First-principles data

OsSi [Pm-3m], shear strain of +3% between the [110] and [001] directions by GGA-PBEsol (remark: without LO-TO splitting) → highest optical phonon frequency at Γ 286 cm⁻¹
wurtzite AlN [P63mc], +2% (0001) biaxial strain by r²SCAN → mean atomic volume 10.7 A^3/atom; vs lab value: unstrained AlN (P63mc): volume 10.43 Å³/atom (diffraction)